{"compound": "CoLaN3", "space_group": "P-1, triclinic", "system": "(100) face, slab thickness = 16.2 Å", "method": "r2SCAN meta-GGA", "CBM depth below vacuum [eV]": 2.3}
{"compound": "AgInHfS3", "space_group": "Cmcm", "system": "(010) surface, 15.0 Å film", "method": "HSE06 hybrid DFT", "CBM depth below vacuum [eV]": 4.3}
{"compound": "CuCeOTe", "space_group": "P4/nmm, tetragonal", "system": "(100) face, slab thickness = 8.1 Å", "method": "TASK", "CBM depth below vacuum [eV]": 1.7}
{"compound": "SnLi2F6", "space_group": "P4_2/mnm, tetragonal", "system": "(001) face, slab thickness = 4.6 Å", "method": "r2SCAN meta-GGA", "CBM depth below vacuum [eV]": 2.6}
{"compound": "Al3Ga2As3Sb2", "space_group": "Imm2, orthorhombic", "system": "(100) face, slab thickness = 8.3 Å", "method": "DFT (PBEsol)", "CBM depth below vacuum [eV]": 4.2}
{"compound": "ZnNi4O5", "system": "slab cut parallel to the (001) plane, film thickness ~7 Å, {110}-oriented with respect to the parent cubic axes", "method": "HSE06 hybrid DFT", "remark": "not the ground state; doubtful", "CBM depth below vacuum [eV]": 3.3}
{"compound": "MgCa4Te5", "space_group": "R-3m, rhombohedral", "system": "(11-20) face, slab thickness = 8.8 Å", "method": "r2SCAN meta-GGA", "CBM depth below vacuum [eV]": 2.6}
{"compound": "HfK2H6", "space_group": "P-62m, hexagonal", "system": "(10-10) face, slab thickness = 16.3 Å", "method": "r2SCAN meta-GGA", "CBM depth below vacuum [eV]": 0.3}
{"compound": "SrTe", "space_group": "P63/mmc", "system": "(10-10) surface, 11.9 Å film", "method": "DFT (PBEsol)", "CBM depth below vacuum [eV]": 3.4, "measured": "SrTe (Fm-3m): electron affinity 2.4 eV (temperature dependence of conductivity and thermionic emission)"}
{"compound": "Cd2Mg2KAs3", "space_group": "R-3m, rhombohedral", "system": "(11-20) face, slab thickness = 4.4 Å", "method": "DFT (PBEsol)", "CBM depth below vacuum [eV]": 3.0}
{"compound": "BeSe", "system": "sheet", "method": "r2SCAN+D3(BJ)", "CBM depth below vacuum [eV]": 2.4}
{"compound": "FeSeO4", "space_group": "Pmn2_1, orthorhombic", "system": "(100) face, slab thickness = 11.9 Å", "method": "r2SCAN+rVV10", "remark": "not the ground state", "CBM depth below vacuum [eV]": 4.7}
{"compound": "AlCoCl6", "space_group": "C2, monoclinic", "system": "freestanding sheet, layer count 3", "method": "rVV10", "CBM depth below vacuum [eV]": 5.7}
{"compound": "Sn3GeO8", "space_group": "Immm", "system": "(001) surface, 10.0 Å film", "method": "DFT (PBEsol)", "CBM depth below vacuum [eV]": 6.3}
{"compound": "In2BPAs2", "space_group": "Imm2, orthorhombic", "system": "(100) face, slab thickness = 7.6 Å", "method": "v2-sregTM", "CBM depth below vacuum [eV]": 4.5}
{"compound": "LaLi3As2", "space_group": "P-3m1, trigonal", "system": "(10-10) face, slab thickness = 7.5 Å", "method": "r2SCAN meta-GGA", "CBM depth below vacuum [eV]": 3.0}